Within DFT (LDA), C5H12S4 (I-4) (remark: doubtful: it includes the strain energy of another functional's geometry) is found to have a formation energy of -0.17 eV/atom.
CdO (Fm-3m) was studied in DFT-HSE06, where its theoretical band gap equals 0.86 eV. In the lab, it shows an optical gap of 2.1 eV (mostly optical values, may exceed electronic gap).
V$_{2}$CaSe$_{4}$ (C2/m) was studied in DFT-PBEsol, where its volume equals 21.8 Å³/atom.
Within r²SCAN+SOC, NbBaS$_{3}$ (Pm-3m) (+1.5% biaxial strain in the (001) plane, other dimensions held) is found to have a density of states within about 0.2 eV of the Fermi level of 0.293 states/eV per atom, an energy relative to the unstrained cell of 6.447 meV/atom and a mean in-plane stress, positive in tension of 2.907 GPa.
TiIn$_{2}$KCl$_{6}$ (R3) was studied in DFT-PBEsol, where its formation energy equals -1.36 eV/atom.
Within r²SCAN-L, Ga$_{2}$Cu$_{2}$La (P4/nmm) (on the lattice of SrCu2Ga2) is found to have a density of states within about 0.2 eV of the Fermi level of 0.608 states/eV per atom.
Hg$_{2}$SnSTe$_{2}$ (C2/m) (on the lattice of SnPb2STe2) was studied in DFT-HSE06, where its theoretical band gap equals 0.00 eV.
Within DFT-PBEsol, Pt$_{3}$Co (P4/nmm) is found to have a magnetic moment of 0.54 μB/atom. Experiment gives Co0.25Pt0.75 (Pm-3m) a saturation moment per atom of 0.7 μB.
Sn$_{3}$RuY$_{3}$Ge$_{2}$ (P-62m) was studied in DFT-r2SCAN, where its volume equals 22.4 Å³/atom.
VOF2 (Imm2) (spins 90° spiral) was studied in rev-vdW-DF2, where its magnetic moment equals 0.00 μB/atom.
RuNaS$_{3}$ (R-3) was studied in MACE-MPA-0 (machine-learned potential) (remark: without LO-TO splitting), where its highest zone-center phonon equals 337 cm-1.
Within DFT-r2SCAN, Hf$_{3}$Sc$_{2}$YN$_{6}$ (C2/m) (+3% biaxial strain in the (010) plane) is found to have a density of states within about 0.4 eV of the Fermi level of 0.249 states/eV per atom, an energy relative to the unstrained cell of 32.39 meV/atom and a mean in-plane stress, positive in tension of 14.10 GPa.